At the r²SCAN level, spinel ZnGa2O4 [Fd-3m] shows a lattice thermal conductivity (κ<sub>xx</sub> + κ<sub>yy</sub> + κ<sub>zz</sub>)/3 at 300 K of 25.48 W/mK and an average κ<sub>L</sub> at 300 K (isotopically pure) of 25.92 W/mK. When it is measured, the thermal conductivity is 22.1 W/(m K) (single crystal, 295 K, laser flash diffusivity).
According to GGA-PBEsol, rubidium hexafluoridobromate(V) [#166] (+3% biaxial strain in the (10-10) plane, other dimensions held) (remark: without LO-TO splitting) has a highest Γ-point phonon frequency of 552 1/cm. Experimentally, unstrained RbBrF6 (R-3) has a highest zone-centre phonon of 564 cm⁻¹ (powder, Raman spectroscopy at room temperature).
At the mTASK level, AgHg2GaS4 [I-42m] (+2% biaxial strain in the (001) plane, other dimensions held) shows a calculated band gap E<sub>g</sub> of 1.11 eV.
According to GGA-PBEsol, ScInSb2Te6 [Imm2] (remark: doubtful) has a DOS within ~0.2 eV of E<sub>F</sub> of 0.386 states/eV per atom.
At the GGA-PBEsol level, HfCuSn [#187] shows a ρλ figure of merit for basal-plane transport of 37.07 10⁻¹⁶ Ω m², a ρλ figure of merit for c-axis transport of 28.49 10⁻¹⁶ Ω m², a Hill-averaged Poisson ratio of 0.279, an isotropic aggregate V<sub>P</sub> of 4.375 km/s, an isotropic aggregate V<sub>S</sub> of 2.424 km/s and a Debye characteristic temperature from elastic data of 306.6 K.
According to DD-RSH-CAM, 8H-zinc(II) sulfide [#186] (+1.6% biaxial strain in the (11-20) plane, other dimensions held) has a calculated E<sub>g</sub> (direct) of 3.854 eV. In experiments on unstrained ZnS (8H, P63mc), the band gap is 3.83 eV.
At the rigid-ion Morse (force field) level, zinc metagermanate [#38] (+1% uniaxial strain along [010]) shows a strain energy per atom of 0.858 meV per atom and an applied uniaxial stress (σ > 0 for tension) of 1.968 GPa.
At the GGA-PBEsol level, Sn<sub>2</sub>CuIn [#123] shows a bulk modulus B of 62 GPa.